Q: What does PET-OMAD-S (machine-learned potential) give for NbMo3 (P4/mmm, no. 123)?
A: The V/N is 16 Å³ per atom.

Q: What does r2SCAN give for beta-Y2Si2O7 (biaxially strained by -2% in the (001) plane)?
A: The V/N is 13 Å³ per atom.
Measurements on unstrained Y2Si2O7 (C2/m) find a volume of 12.91 Å³/atom (100 K, diffraction).